Computed values

Crystal; Symmetry; System; Theory; V/N [Å³/atom]; experimental value
BiTaO4; I41/amd; -; MS1; 15.9; BiTaO4 (Pnna): volume 13.72 Å³/atom (diffraction)
stannite-type Cu2ZnGeSe4; -; -1.2% uniaxial strain along [100]; HSE06; 22.0; unstrained Cu2ZnGeSe4 (I-42m): volume 21.73 Å³/atom (diffraction)
Ru7Rh; P-6m2; -; GFN1-xTB (tight binding); 14.1; -
HfPtNiIn; F-43m; -; HSE06; 16.6; -
MoSnPb; Ima2; -; r2SCAN+SOC; 21.7; -
TaNb2; Fd-3m; -; r²SCAN; 18.5; -
MgHgZnTe3; Cm; -; HISS; 32.1; -
Te; P41; -; HSE06+D3(BJ); 30.8; Te (P3221): volume 33.77 Å³/atom (diffraction)